{"formula": "tetragonal Si7C", "sg": "#115", "case": "neutral C vacancy, 32-atom cell, C-rich", "xc": "PET-OMAD-S (machine-learned potential)", "energy of formation [eV]": 0.70}
{"formula": "monoclinic ThTe3", "sg": "#11", "case": "2D form, 2 layers", "xc": "rVV10", "remark": "doubtful", "electron effective mass [m₀]": 0.40}
{"formula": "rhombohedral Mo2N(10-11) slab", "sg": "#166", "case": "12.2 Å film", "experiment": "Mo2N (phase not stated): work function 5.33 eV", "xc": "DFT (PBE)", "vacuum work function [eV]": 3.92}
{"formula": "η-AuSn4(001) slab", "sg": "#68", "case": "9.8 Å film", "xc": "DFT (PBEsol)", "mean nearest-neighbour distance [Å]": 2.775, "slab thickness between the outermost nuclei [Å]": 8.723, "minimum nearest-neighbour distance [Å]": 2.726}
{"formula": "SnGeSe2", "sg": "R3m", "case": "(11-20) surface, 6.2 Å film", "xc": "optB88-vdW", "IP [eV]": 4.94}
{"formula": "monoclinic PdNi3Si4", "sg": "#6", "xc": "DFT (PBEsol)", "heat of formation [eV/atom]": -0.58}
{"formula": "BaSrHfTiO6", "sg": "F-43m", "xc": "DFT (PBEsol)", "calculated width of the largest electronic gap close to EF [eV]": 2.420, "calculated HOMO-LUMO gap [eV]": 2.420}
{"formula": "orthorhombic Si6CGe5", "sg": "#25", "case": "substitutional B impurity at the Si site (site 2 of 4), 1 in 12", "xc": "rSCAN", "remark": "doubtful", "net spin magnetization integrated over the cell [Bohr magnetons]": 0.226, "largest single-site spin moment (m_max) [Bohr magnetons]": 0.204}
{"formula": "orthorhombic TlIn", "sg": "#74", "xc": "DFT (PBE)", "average DOS within approximately ±0.2 eV of the Fermi level [states/eV per atom]": 0.562}
{"formula": "body-centered cubic V(110) slab", "case": "6.3 Å film", "xc": "DFT (r2SCAN)", "average DOS within approximately ±0.2 eV of the Fermi level [states/eV per atom]": 1.507}
{"formula": "tetragonal Tc2Al", "sg": "#139", "case": "neutral interstitial H atom, 27-atom cell, Al-rich", "xc": "AM05", "remark": "doubtful: it includes the strain energy of another functional's geometry", "energy of formation [eV]": 0.51}
{"formula": "monoclinic Ca2Mn3O8", "sg": "#12", "experiment": "ordered moment 2.5 μB (for Mn, 4 K, neutron powder diffraction)", "xc": "DFT (r2SCAN)", "largest single-site spin moment (m_max) [Bohr magnetons]": 2.865}
{"formula": "rhombohedral MgCuO3", "sg": "#148", "case": "neutral Mg vacancy, 40-atom cell", "xc": "DFT (PBE)", "calculated HOMO-LUMO gap [eV]": 0.000}
{"formula": "TiBr3", "case": "2D form", "xc": "DFT (PBE)", "a-axis lattice constant [Å]": 6.483, "thickness t measured between outermost atomic centres [Å]": 3.015}
{"formula": "SbAs", "case": "thin (11-20)-oriented layer, about 10 Å thick, with Bi for the outermost Sb", "xc": "DFT (LDA)", "mean nearest-neighbour distance [Å]": 2.676, "thickness t measured between outermost atomic centres [Å]": 8.037, "shortest interatomic distance between a substituted site and the remainder of the film [Å]": 2.668}
{"formula": "rhombohedral MgSiTe3", "sg": "#160", "case": "2D form, 2 layers", "xc": "DFT (r2SCAN)", "average DOS within approximately ±0.2 eV of the Fermi level [states/eV per atom]": 0.417}
{"formula": "NbFeSb", "sg": "F-43m", "case": "(110) surface, 4.2 Å film", "xc": "r2SCAN+rVV10", "remark": "doubtful", "electron affinity χ [eV]": 4.14}
{"formula": "PtNiTe2", "sg": "R3m", "case": "neutral Pt vacancy, under +1.5% of biaxial strain in the (0001) plane, 28-atom cell", "xc": "DFT (PBE)", "average DOS within approximately ±0.4 eV of the Fermi level [states/eV per atom]": 0.534}
{"formula": "monoclinic Hf2CuAl3", "sg": "#8", "case": "neutral Hf vacancy (site 2 of 2), 36-atom cell, from the pure elements", "xc": "DFT (PBEsol)", "energy of formation [eV]": 2.73}
{"formula": "ZrTi3O8", "sg": "I-42m", "xc": "hybrid DFT (HSE06)", "remark": "doubtful: it includes the strain energy of another functional's geometry", "ZrO2–TiO2 mixing energy (P42/nmc endmembers as reference) [meV atom⁻¹]": -6.413}
{"formula": "trigonal Zn3SSeTe", "sg": "#156", "case": "neutral Zn-on-Te antisite, 24-atom cell, from the pure elements", "xc": "PET-OMat-S (machine-learned potential)", "energy of formation [eV]": 2.77}
{"formula": "TiNiSi4", "sg": "R-3m", "xc": "DFT (PBE)", "remark": "doubtful: it includes the strain energy of another functional's geometry", "heat of formation [eV/atom]": -0.34}
{"formula": "TaNb", "sg": "Cmmm", "case": "(010) surface, 9.3 Å film", "xc": "DFT (PBEsol)", "vacuum work function [eV]": 4.77}
{"formula": "CaBr2", "case": "thin (001)-oriented layer, about 11 Å thick, with Sn for the outermost Ca", "xc": "DFT (LDA)", "IP [eV]": 6.44}
{"formula": "orthorhombic CdZnSnO4", "sg": "#51", "xc": "DFT (PBEsol)", "a-axis lattice constant [Å]": 6.168, "lattice parameter b [Å]": 3.268, "cell length c [Å]": 8.950, "ρ_calc [g cm⁻³]": 6.636, "mean nearest-neighbour distance [Å]": 2.033, "average distance d_avg from Sn to the 6 nearest atoms [Å]": 2.114}
{"formula": "ScBiSb2Se2Te4", "case": "2D form", "xc": "SCAN", "calculated band gap [eV]": 0.95}
{"formula": "tetragonal NiRu(110) slab", "sg": "#123", "case": "5.4 Å film", "xc": "DFT (PBEsol)", "average DOS within approximately ±0.2 eV of the Fermi level [states/eV per atom]": 1.622}
{"formula": "B20 NiSi", "sg": "P213", "case": "(001) surface, 8.9 Å film", "xc": "DFT (PBE)", "remark": "doubtful: it includes the strain energy of another functional's geometry", "γ_surf [J/m²]": 0.78}
{"formula": "Cs2SnI6 double perovskite(111) slab", "case": "6.7 Å film", "xc": "DFT (PBEsol)", "γ_surf [J/m²]": 0.06}
{"formula": "MnP-type IrSi", "sg": "Pnma", "case": "(100) surface, 11.1 Å film", "experiment": "IrSi (Pnma): work function 5.08 eV (photoemission in UHV)", "xc": "DFT (PBE)", "vacuum work function [eV]": 4.95}
{"formula": "WMoN", "sg": "I41md", "case": "(110) surface, 7.5 Å film", "xc": "DFT (LDA)", "vacuum work function [eV]": 4.57}
{"formula": "rutile SnO2", "sg": "#136", "case": "neutral O vacancy, 24-atom cell", "experiment": "undoped SnO2 (P42/mnm): band gap 3.6 eV (0 K)", "xc": "PBE0@PBE", "calculated width of the largest electronic gap close to EF [eV]": 2.197, "calculated HOMO-LUMO gap [eV]": 2.197}